Calculated properties

AuCuIn2Bi4 (space group P3m1) by PET-MAD-S 1.6 (machine-learned potential) -> cell volume per atom 27.4 Å³/atom
InPb<sub>2</sub> (space group I4/mmm) by PBEsol -> cell volume per atom 28.7 Å³/atom
Al<sub>2</sub>CdO<sub>4</sub> (space group P2<sub>1</sub>/m) by PBEsol -> cell volume per atom 10.3 Å³/atom
ordered Mo<sub>3</sub>Sn<sub>0.5</sub>Ge<sub>0.5</sub> (space group P4/mmm) by HSE06 -> cell volume per atom 15.7 Å³/atom
famatinite Cu<sub>3</sub>S<sub>4</sub>Sb (space group I-42m), uniaxial strain ε = -0.5% along [001] by PBEsol -> cell volume per atom 19.0 Å³/atom [experiment: unstrained Cu3S4Sb (I-42m): volume = 19.55 Å³/atom (diffraction)]
Mn2N (space group Pnnm) by MS0 -> cell volume per atom 9.8 Å³/atom
C<sub>12</sub>H<sub>12</sub>S<sub>4</sub> (space group P2<sub>1</sub>/c), at 4 gigapascals by HSE06+D3(BJ) (remark: doubtful: the cell isn't fully relaxed) -> cell volume per atom 8.5 Å³/atom [experiment: C12H12S4 (P21/c) at ambient pressure: volume = 10.66 Å³/atom (296 K, diffraction)]
ordered AlZrSe<sub>1.5</sub>S<sub>1.5</sub> (space group Pm) by r2SCAN+SOC -> cell volume per atom 21.3 Å³/atom